Computed values

Compound, Space group, Case, Functional, Remark, Result, lab value
NbMo2Ru, Ama2, -, vdW-DF3-opt2, -, density of states within about 0.2 eV of the Fermi level 0.961 states/eV per atom, -
TaRuAs, "F-43m, #216", under biaxial strain of +3% in the (111) plane, GW (G0W0@r²SCAN), -, calculated band gap 0.67 eV, -
ordered SnS₀.₂Se₀.₄Te₀.₄, "R-3m, #166", -, PET-OMat-S (machine-learned potential), -, elastic constant C44 36.29 GPa; Poisson's ratio (Hill average) 0.311; longitudinal speed of sound in a polycrystal 3.456 km/s; transverse speed of sound in a polycrystal 1.808 km/s; elastic Debye temperature 195.8 K, -
VCr₂Co₆Al₃, "Immm, #71", -, PBEsol+DMFT, -, largest lasting moment of a d shell in the paramagnet 2.706 μB; largest instantaneous moment of a d shell 3.142 μB, -
InGa₃NP₂As, "Pmm2, #25", -, TASK, -, calculated smallest direct gap 0.744 eV, -
Ba₂BO₃Br, "P-3m1, #164", -, HISS+SOC, -, volume 20.7 Å³ per atom, -
NbWS₃Se, "P3m1, #156", -, r²SCAN+D3(BJ), -, density of states within about 0.2 eV of the Fermi level 0.452 states/eV per atom, -
Ca3PbGa4O10, P1, -, PBEsol, -, calculated band gap 1.99 eV, -
ordered AgAlSeTe₀.₅S₀.₅, "P1, #1", under 6 GPa pressure, PBEsol+D3(BJ), -, calculated smallest direct gap 1.404 eV, -
ordered Rb₂S₀.₅Se₀.₅, "P4/mmm, #123", -, PBEsol, -, energy of formation -1.04 eV per atom, -
NbAl₂Mn₃, "P4/mmm, #123", -, r2SCAN, -, density 5.779 g/cm³; mean distance to the nearest neighbour 2.683 Å; lattice constant a 3.176 Å; lattice constant c 8.877 Å; mean distance from the Nb site to its 14 nearest neighbours 2.870 Å, -
orthorhombic NiGe, -, under biaxial strain of -1% in the (001) plane, MACE-MPA-0 (machine-learned potential), -, volume 13.6 Å³ per atom, unstrained NiGe (Pnma): volume = 13.40 Å³/atom (diffraction)
Mg₂HfO₄, "C2/m, #12", under biaxial strain of -0.75% in the (100) plane, PBEsol, -, calculated smallest direct gap 3.789 eV, -
TiCo₅, "Cmmm, #65", -, PET-OMat-S (machine-learned potential), -, bulk modulus 170 GPa, -
TiCrRu₅Ir, "Amm2, #38", -, LDA, doubtful: it includes the strain energy of another functional's geometry, energy of formation -0.12 eV per atom, -
MgZn₅CdO₇, "Cm, #8", -, evGW0@r²SCAN, -, calculated smallest direct gap 2.487 eV, -